Simulation summary

Task: estimate the LDA result for HfZrS3Se (P3m1) (biaxial ε∥ = +1.2%, (0001) plane).
Answer: theoretical band gap 0.47 eV

Q: What does PBE give for zircon GdVO4 (biaxial ε∥ = -1%, (110) plane)?
A: The volume is 14.0 Å³ per atom.
Experiment gives unstrained GdVO4 (I41/amd) a volume of 13.86 Å³/atom (293 K, diffraction).

Q: What does PBE give for Ti2Ru3RhAl2 (P4/mmm) (biaxial ε∥ = -1%, (001) plane)?
A: The volume is 14.0 Å³ per atom.

Q: What does r2SCAN+rVV10 give for Hf2MoRu3Si3 (Amm2) (remark: doubtful: it includes the strain energy of another functional's geometry)?
A: The formation energy is -0.79 eV per atom.

Task: estimate the MACE-MPA-0 (machine-learned potential) result for ScSn3Si4 (Pm-3m).
Answer: formation energy 0.21 eV per atom

Q: What does LAK give for B2 LuAu (biaxial ε∥ = +3%, (001) plane)?
A: The volume is 23.0 Å³ per atom.
In the lab, unstrained LuAu (Pm-3m) shows a volume of 21.35 Å³/atom (diffraction).

Task: estimate the TPSS result for fcc Ni (spin-paired calculation) (remark: doubtful: it includes the strain energy of another functional's geometry).
Answer: energy relative to the ferromagnetic start 64.64 meV per Ni atom

Q: What does PBEsol give for Co3Ni4Sn4 (P3m1)?
A: The lattice constant a is 4.184 Å, the lattice constant c is 10.20 Å, the density is 9.518 g/cm³ and the mean distance to the nearest neighbour is 2.476 Å.

Task: estimate the PBEsol result for CuSe (F-43m).
Answer: density of states within about 0.2 eV of the Fermi level 0.781 states/eV per atom, mean Fermi velocity 5.447 10⁵ m/s, shear modulus (Hill average) 9.95 GPa, Young's modulus (Hill average) 28.68 GPa, elastic constant C11 87.13 GPa and elastic constant C12 77.47 GPa

Task: estimate the r2SCAN result for LaLuY2O6 (Pm) (uniaxial ε_[010] = -3%, ε⊥ = 0) (remark: doubtful).
Answer: mean electron effective mass 1.17 electron masses

Q: What does rev-vdW-DF2 give for GeBiInS4 (R3m)?
A: The density is 5.375 g/cm³, the mean distance to the nearest neighbour is 2.631 Å, the lattice constant a is 3.882 Å, the lattice constant c is 37.26 Å and the mean distance from the In site to its 6 nearest neighbours is 2.682 Å.

Task: estimate the LDA result for AuO2 (Fmmm) (biaxial ε∥ = -1.5%, (001) plane).
Answer: density of states within about 0.2 eV of the Fermi level 0.877 states/eV per atom, mean Fermi velocity 2.311 10⁵ m/s, energy relative to the unstrained cell 4.078 meV/atom and mean in-plane stress, positive in tension -3.225 GPa

Task: estimate the PBE result for BaSb2 (P21/m) (+3% [010] uniaxial strain).
Answer: theoretical band gap 0.00 eV

Q: What does PBEsol give for TaW4 (C2/m) (biaxial ε∥ = +1.2%, (001) plane)?
A: The density of states within about 0.2 eV of the Fermi level is 0.379 states/eV per atom, the energy relative to the unstrained cell is 6.978 meV/atom and the mean in-plane stress, positive in tension is 5.759 GPa.

Task: estimate the SevenNet-0 (machine-learned potential) result for a sheet of C (+2.4% biaxial strain in its plane).
Answer: energy relative to the unstrained cell 35.21 meV/atom and mean in-plane stress, positive in tension 8.539 N/m

Task: estimate the PBE result for LuAl3O6 (R3) (-1.6% [1-100] uniaxial strain).
Answer: energy relative to the unstrained cell 2.237 meV/atom and uniaxial stress, positive in tension -4.519 GPa

Q: What does PBE give for Fe7Ni (Im-3m) (biaxial ε∥ = +0.8%, (111) plane)?
A: The density of states within about 0.2 eV of the Fermi level is 0.929 states/eV per atom, the spin polarisation near the Fermi level is -24.97 %, the largest spin moment on one atom is 2.619 μB, the energy relative to the unstrained cell is 1.246 meV/atom and the mean in-plane stress, positive in tension is 2.482 GPa.

Task: estimate the LDA result for ZrTe2 (P-3m1).
Answer: density of states within about 0.2 eV of the Fermi level 0.343 states/eV per atom and mean Fermi velocity 5.348 10⁵ m/s

Q: What does RPBE give for a two-dimensional structure of Bi2Sb2SeTe5 (uniaxial strain εxx = +3%, x ∥ shortest lattice vector)?
A: The theoretical band gap is 0.62 eV.

Task: estimate the PBE result for Rb2Y2S3O (Pm) (remark: doubtful: it includes the strain energy of another functional's geometry).
Answer: formation energy -2.04 eV per atom

Q: What does HSE06@PBE give for Ga3AlO6 (Cm) (+1.5% uniaxial strain along [001], other dimensions held)?
A: The theoretical band gap is 4.05 eV.
Measurements on Al0.5Ga1.5O3 (alloy, monoclinic beta, C2/m) find a band gap of 5.15 eV (film, XPS energy loss onset).

Task: estimate the PET-MAD-S 1.6 (machine-learned potential) result for a sheet of Ge2SSe (+2% biaxial strain in its plane) (remark: doubtful: it relaxed to a cell whose proportions differ from the given one's by over 8%; without LO-TO splitting).
Answer: highest zone-center phonon frequency 337 cm⁻¹

Task: estimate the PBE+D3(BJ) result for α-MgCl2 (R-3m).
Answer: shear modulus (Hill average) 13.02 GPa, Young's modulus (Hill average) 32.78 GPa, elastic constant C11 72.99 GPa, elastic constant C12 18.58 GPa and elastic constant C13 7.58 GPa

Q: What does PBEsol give for Mn2SSe (P-6m2) (at 10 GPa)?
A: The volume is 13.1 Å³ per atom.